| Formula | Space group | Case | Theory | Remark | Computed minimum direct band gap [eV] | measured |
|---|---|---|---|---|---|---|
| tetragonal Mg2CdHg2S5 (100) | I-4m2 | 8.2 Å slab | HSEsol | doubtful: the cells may differ in a second way, such as a distortion that only some of them made, so their differences needn't come from the stated change | 2.398 | - |
| tetragonal SiO2 (silicon(IV) oxide) | I-4 | (110)-oriented surface, 6.3 Å slab | AM05 | - | 3.543 | bulk SiO2 (P42/mnm): optical gap 8.75 eV (single crystal, 290 K, optical absorption threshold) |
| rhombohedral InGaSe2 | R3m | sheet, 3-layer stack | HSE06@PBE | - | 1.405 | - |
| orthorhombic SiGeO4 | C222_1 | - | HSE06 | - | 6.111 | - |
| orthorhombic TaNbO5 (100) | Pmn2_1 | 5.8 Å slab | PBE | - | 2.534 | - |
| ZnTe (zinc telluride) | - | - | HSE06 | - | 2.310 | band gap 2.3 eV (300 K) |
| monoclinic Mg5Se2Te3 (100) | C2/m | 13.7 Å slab | rSCAN | - | 1.695 | - |
| trigonal SnSSe | P3m1 | - | PBE+D3 | - | 0.932 | - |
| AlN | F-43m | (110) surface, 15.6 Å film | r²SCAN | - | 3.541 | AlN (F-43m): smallest direct gap 5.93 eV (film, spectroscopic ellipsometry) |
| 1T-hafnium(IV) selenide | - | sheet, 2-layer stack | PBE | - | 1.469 | bulk HfSe2 (1T, P-3m1): smallest direct gap 2.02 eV (reflectivity) |
| rhombohedral Al2NP (11-20) | R3m | 3.4 Å slab | PBE+D3(BJ) | - | 2.841 | - |
| monoclinic Mg4Se3Te (010) | Cm | 4.3 Å slab | PBEsol | - | 2.981 | - |
| monoclinic W3S5Te | Cm | - | HSE06@PBE | - | 2.186 | - |
| wurtzite aluminium antimonide (11-20) | - | 10.9 Å slab | WC | - | 1.376 | bulk AlSb (zincblende, F-43m): smallest direct gap 2.3 eV (295 K, critical point E0, electroreflectance) |
| beta-thorium chloride (110) | - | 17.9 Å slab | rev-vdW-DF2 | - | 3.627 | - |
| θ-Al2O3 | C2/m | - | PBE | - | 4.834 | Al2O3 (R-3c): band gap 9.0 eV |